crystal, symmetry, case, functional, result, experimental value
FeNi₂O₆Sb, R3, -, r²SCAN+U, energy advantage of parallel spin alignment over the best alternative arrangement -41 meV per magnetic atom, -
InN3, R-3m, -, r2SCAN, mass per unit volume 3.20 g/cm³; E_compound − E_competing phases 548 meV per atom; cohesive energy per atom 3.70 eV/atom, -
BiLuSTe₂, R3m, -, r²SCAN+D4, formation energy -1.0 eV/atom, -
IrKNaO₄, C2/c, -, r²SCAN+rVV10, max. atomic moment 0.90 μB; Js 0.00 T; energy advantage of parallel spin alignment over the best alternative arrangement -179 meV per magnetic atom, -
C₂CoSc, Amm2, -, r2SCAN, bulk elastic modulus 194 GPa, -
half-Heusler InLiSn, -, -, HSE06, theoretical band gap Eg 0.1 eV, -
(C₂H₄O₂)₂(Cl₂), P-1, -, r²SCAN+D4, cell volume per atom 12 Å³ per atom, -
Cs₇NaSi₈, Pa-3, -, r2SCAN, net spin moment 0.0 μ_B/atom, -
Bi₂CaMgZn, P3m1, -, r2SCAN, cell volume per atom 29 Å³ per atom, -
AgAlO2, Pna21, -, r2SCAN, cell volume per atom 13 Å³ per atom, volume = 12.73 Å³/atom (diffraction)
LiOH·H2O, Amm2, -, r2SCAN, formation energy -1.2 eV/atom, "LiOH(H2O) (C2/m): formation enthalpy = -1.3643 eV/atom (single crystal, 298 K)"
silver gallium telluride (AgGaTe₂), I-42d, -, HSEsol, formation energy -0.4 eV/atom, formation enthalpy = -140.2 kJ/mol
GeMn₃O₁₂Pr₄, P-1, -, r²SCAN+U, mass per unit volume 6.79 g/cm³; E_compound − E_competing phases -2 meV per atom, -
CuI₂K₄O₂, Ibam, -, r²SCAN+rVV10, cell volume per atom 29 Å³ per atom, -
H₆MnOsRb₂, P-3m1, -, r²SCAN+rVV10, net spin moment 0.0 μ_B/atom, -
hR24-tungsten triboride, -, -, r2SCAN, theoretical band gap Eg 0.0 eV, -
PbPd₂Tm, Fm-3m, -, PBE, rigidity modulus 24.4 GPa; modulus of elasticity in tension 68 GPa, -
HfFe5, F-43m, -, r2SCAN, net spin moment 2.0 μ_B/atom, -
AlF₆RbTl₂, Fm-3m, -, r2SCAN, cell volume per atom 17 Å³ per atom, -
NdCuSb2, P4/nmm, -, r²SCAN+rVV10, mass per unit volume 7.87 g/cm³; E_compound − E_competing phases -8 meV per atom; D(EF) 0.29 per eV per atom, -
bismuth sulfoiodide (BiSI), I4₁md, -, r²SCAN+rVV10, mass per unit volume 6.00 g/cm³; E_compound − E_competing phases 43 meV per atom; cohesive energy per atom 2.82 eV/atom, "BiSI (paraelectric phase I, Pnma): density = 6.75 g/cm³ (X-ray density)"
Al₂PS₆Tl, I4/mcm, -, r²SCAN+rVV10, bulk elastic modulus 19 GPa, -
Cl₅NRb₂Tc, Pnma, -, r²SCAN+rVV10, net spin moment 0.0 μ_B/atom, -
LiCoF4, P21212, -, r²SCAN+U, cell volume per atom 10 Å³ per atom, LiCoF4 (P21/c): volume = 10.61 Å³/atom (diffraction)
alpha-beryllium oxide, -, -, HSE06, "theoretical smallest direct band-gap energy Eg,dir 9.64 eV; mass per unit volume 3.05 g/cm³", "band gap = 10.59 eV (ground-state structure, not zinc-blende; at Γ), density = 3.01 g/cm³ (theoretical density)"
Cl₆CuRb₂Rh, C2/c, -, HSEsol, theoretical band gap Eg 2.2 eV, -
IrNb₆Rh, Pm-3, -, r2SCAN, cell volume per atom 17 Å³ per atom, -
BiIrTe, P213, -, PBE, net spin moment 0.0 μ_B/atom, -
CoLi₂MnS₄, I-4, -, r2SCAN, max. atomic moment 3.33 μB; Js 0.00 T; unsigned degree of spin polarisation at EF 100 %; energy advantage of parallel spin alignment over the best alternative arrangement -226.8 meV per magnetic atom, -
LaI2, P-3m1, no spin, r²SCAN+rVV10, theoretical band gap Eg 0.0 eV, "LaI2 (I4/mmm): band gap = 0 eV (metallic, no gap)"
cadmium germanium phosphide (CdGeP₂), P-4m2, -, HSE06, "theoretical smallest direct band-gap energy Eg,dir 0.47 eV", CdGeP2 (I-42d): band gap = 1.8 eV
Li2WO4, I-42d, no spin, PBE, mass per unit volume 4.75 g/cm³; cohesive energy per atom 5.72 eV/atom, -